DFT results

compound; space group; method; average volume per atom [Å³/atom]; observed
Ta2BiO6F; Imma, orthorhombic; r²SCAN; 14.3; -
CH8BeF4LiNO; P21/c, monoclinic; r2SCAN+rVV10; 8.2; volume 8.79 Å³/atom (293 K, diffraction)
α-BaZn2As2; Pnma; r²SCAN; 23.2; volume 23.19 Å³/atom (diffraction)
Gd3ScO6; R-3; r²SCAN; 14.7; -
Sr2Cu3O4Br2; I4/mmm; r²SCAN; 18.3; volume 18.22 Å³/atom (diffraction)
zircon-type LuPO4; -; r²SCAN; 11.5; volume 11.44 Å³/atom (298 K, diffraction)
Mg2SmH7; P41212, tetragonal; r²SCAN; 9.0; -
PuTe; Fm-3m; r2SCAN+rVV10; 31.1; volume 29.09 Å³/atom (diffraction)
Ba3Ga2N4; Pnna; r²SCAN; 18.2; volume 18.23 Å³/atom (diffraction)
Y2S3; Pnma, orthorhombic; r²SCAN; 21.6; Y2S3 (P21/m): volume 23.57 Å³/atom (293 K, diffraction)
ZnMgGeO4; P4122, tetragonal; r²SCAN; 10.2; -
PbFCl-type GdOCl; -; r²SCAN; 17.4; -
BiInTe2; R3m; r2SCAN+rVV10; 34.2; -
pyrite-type PdN2; Pa-3; r²SCAN; 10.6; -
Ca4P2Te; I-42d, tetragonal; r2SCAN+rVV10; 25.5; -
O3-type CrNaS2; -; r²SCAN; 17.9; volume 17.67 Å³/atom (4 K, diffraction)